DFT (r2SCAN) run on AlInSi2O7 (C2) (remark: doubtful) finished: harmonic average of the effective mass of holes over crystal directions = 2.291 mₑ
MACE-MPA-0 (machine-learned potential) run on full-Heusler Co2MnGa, under uniaxial strain of +1.6% in the [110] direction, other dimensions fixed (remark: without LO-TO splitting) finished: highest phonon wavenumber at q = 0 (without LO–TO splitting) = 221 cm-1; vs experiment: Co2MnGa (Fm-3m): highest zone-centre phonon 260 cm⁻¹ (film, room-temperature infrared reflectance and transmittance)
DFT-PBEsol run on BaCu2SiS3Se (P1) finished: harmonic average of the effective mass of holes over crystal directions = 1.286 mₑ, polycrystalline shear modulus in the Voigt-Reuss-Hill approximation = 20.70 GPa, aggregate Young's modulus Y (VRH) = 53.09 GPa, ν_H = 0.283, polycrystalline P-wave velocity = 3.941 km s⁻¹
DFT-PBEsol run on Ru3Si2 (P-3m1) finished: elastic stiffness constant C33 = 337.4 GPa, elastic stiffness constant C44 = 76.70 GPa, orientationally averaged unscreened plasma frequency = 6.312 eV, unscreened plasma energy in the basal plane = 6.634 eV, c-axis Drude plasma frequency = 5.613 eV, ρ_0λ averaged over transport directions = 6.072 10⁻¹⁶ Ω m²